Calculated properties

Within DFT-r2SCAN, K3BAs2 in C2/c is found to have a V/N of 31 Å³/atom.
antimony selenoiodide (SbSeI) in P3m1 was studied in r2SCAN+D4, where its V/N equals 33 Å³/atom. Experimentally, SbSeI (Pnma) has a volume of 31.15 Å³/atom (diffraction).
Within DFT-r2SCAN, TlCuMnSe2 in I-4m2 is found to have a V/N of 23 Å³/atom.
Within DFT-r2SCAN, Sr19V12O49 in P3 (no spin) is found to have a V/N of 16 Å³/atom.
cubic perovskite sodium tantalate was studied in r2SCAN+rVV10, where its V/N equals 12 Å³/atom. In experiments on NaTaO3 (Pm-3m), the volume is 12.15 Å³/atom (diffraction).
ZrTaCN in R3m was studied in DFT-r2SCAN, where its V/N equals 12 Å³/atom.
ordered BaSe0.5S1.5 in P1 was studied in r2SCAN+rVV10, where its V/N equals 30 Å³/atom.
Within DFT-r2SCAN, CaHf4As5 in I4/m is found to have a V/N of 21 Å³/atom.
Within DFT-PBEsol, Sc2HfZrN4 in P4/mmm is found to have a V/N of 11 Å³/atom.
nitryl hexafluorobromate ((NO2)BrF6) in P1 was studied in r2SCAN+D4, where its V/N equals 14 Å³/atom.
Within r2SCAN+rVV10, KVO2F2 in P21/m is found to have a V/N of 15 Å³/atom.
Within r2SCAN+rVV10, LiCaLaCl6 in P3 is found to have a V/N of 22 Å³/atom.
CsSn2F5 in Imm2 was studied in r2SCAN+rVV10, where its V/N equals 19 Å³/atom.
Within DFT-r2SCAN, Y2Ir2In in Immm is found to have a V/N of 21 Å³/atom.
Within DFT-r2SCAN, Mn3NiH in P-4m2 is found to have a V/N of 11 Å³/atom.
Within r2SCAN+rVV10, calcium thiocyanate (Ca(SCN)2) in C2/m is found to have a V/N of 19 Å³/atom. As measured, Ca(SCN)2 (C2/c) has a volume of 17.37 Å³/atom (diffraction).